Calculated properties

tetragonal carbon disulfide (CS2) [No. 136]; rVV10 (remark: without LO-TO splitting); highest optical phonon frequency at Γ: 1483 cm⁻¹; vs measured: CS2 (Cmce): highest zone-centre phonon 1530 cm⁻¹ (ATR infrared)
tetragonal GePbC [No. 109]; LDA (remark: without LO-TO splitting); highest optical phonon frequency at Γ: 616 cm⁻¹
orthorhombic MnFe2 [No. 71]; MEAM (force field) (remark: not the ground state; without LO-TO splitting); highest optical phonon frequency at Γ: 225 cm⁻¹
cubic La6C2InSb [No. 225]; HSE06 (remark: without LO-TO splitting); highest optical phonon frequency at Γ: 385 cm⁻¹
rhombohedral sulfur [No. 148]; HSE06+D3 (remark: without LO-TO splitting); highest optical phonon frequency at Γ: 498 cm⁻¹; vs measured: highest zone-centre phonon 471 cm⁻¹ (183 K, Raman)
tetragonal PtRbCsH4 [No. 119]; PET-OMat-S (machine-learned potential) (remark: without LO-TO splitting); highest optical phonon frequency at Γ: 2017 cm⁻¹
triclinic Pb2Cd2SbPAs2 [No. 1]; PET-OMAD-S (machine-learned potential) (remark: without LO-TO splitting); highest optical phonon frequency at Γ: 283 cm⁻¹
orthorhombic Ga2FeHf [No. 63]; PBEsol (remark: without LO-TO splitting); highest optical phonon frequency at Γ: 265 cm⁻¹